cubic ordered Ta0.4375Nb0.5625 in Pm-3m, no. 221, neutral point defect V_Ta (site 3 of 3), periodic cell with 32 atoms; HISS; electronic density of states near the Fermi level (within about 0.4 eV): 0.933 states/eV per atom
tetragonal La14InSn in P4/mmm, no. 123, neutral point defect V_La (site 4 of 5), periodic cell with 32 atoms; PBEsol; electronic density of states near the Fermi level (within about 0.4 eV): 1.367 states/eV per atom
monoclinic ZnWO4 (zinc tungsten oxide) in P2_1/c, no. 14, (010) surface, slab thickness = 4.7 Å; GAM (remark: doubtful: it includes the strain energy of another functional's geometry); specific surface energy: 0.14 J m-2
tetragonal TiCuGeSi in P4/nmm, no. 129, neutral point defect Cu_Si, periodic cell with 32 atoms; r²SCAN+SOC; electronic density of states near the Fermi level (within about 0.4 eV): 0.459 states/eV per atom
monoclinic Si (elemental silicon) in C2/m, no. 12; PET-MAD-S 1.6 (machine-learned potential); cell volume per atom: 21.7 Å3/atom [lab value: Si (Fd-3m): volume = 20.02 Å³/atom (298 K, diffraction)]
Ag2Al2SO3 in C2; HSE06 (remark: doubtful: the cell and its end members may not have kept one structure); ΔH_mix relative to AgAlS2 (I-42d) and AgAlO2 (I-42d): -6.689 meV/atom
monoclinic Sb5Se5S2(100) surface in C2/m, no. 12, slab thickness = 19.7 Å; PBEsol; work function Φ: 4.45 eV
rhombohedral Mg2SeI2 in R-3m, no. 166; rev-vdW-DF2; orientationally averaged effective hole mass (harmonic average): 0.557 m_0
tetragonal PuOI in P4/nmm, no. 129, sheet, 1L; SevenNet-0 (machine-learned potential) (remark: doubtful: it includes the strain energy of another functional's geometry); E_form: -2.39 eV/atom
monoclinic InAlPAs in Cm, no. 8, neutral point defect V_Al (next to 1 As and 3 P), periodic cell with 36 atoms; PBEsol (remark: doubtful); net μ_spin per cell: 0.460 Bohr magnetons; highest spin moment of any atom: 0.076 Bohr magnetons
orthorhombic K4Re2OCl10 in Fmmm, no. 69, point defect W_Re, 1/4 substitution; r2SCAN (remark: not the ground state; doubtful: the cells may be in different spin or electronic states, so their differences needn't come from the stated change); substitution energy: -1.48 eV
tetragonal SrCuGe(110) surface in I4_1md, no. 109, slab thickness = 4.6 Å; PBEsol; specific surface energy: 0.87 J m-2
hexagonal Ti4AuGaC2(11-20) surface in P-6m2, no. 187, slab thickness = 7.6 Å; AM05; electronic density of states near the Fermi level (within about 0.2 eV): 0.689 states/eV per atom
orthorhombic BaYCuSe3 in Cmcm, no. 63, point defect Sr_Ba, 1/6 substitution; HSE06; computed largest energy gap near the Fermi level: 1.853 eV; computed E_LUMO − E_HOMO: 1.853 eV
cubic SiO2 (silicon(IV) oxide) in Im-3m, no. 229, point defect Ag_Si, 1/8 substitution; r2SCAN; net μ_spin per cell: 1 Bohr magnetons; highest spin moment of any atom: 0.372 Bohr magnetons
2H-tungsten(IV) telluride, point defect As_W, 1/8 substitution; HISS (remark: doubtful); net μ_spin per cell: 0.500 Bohr magnetons; highest spin moment of any atom: 0.599 Bohr magnetons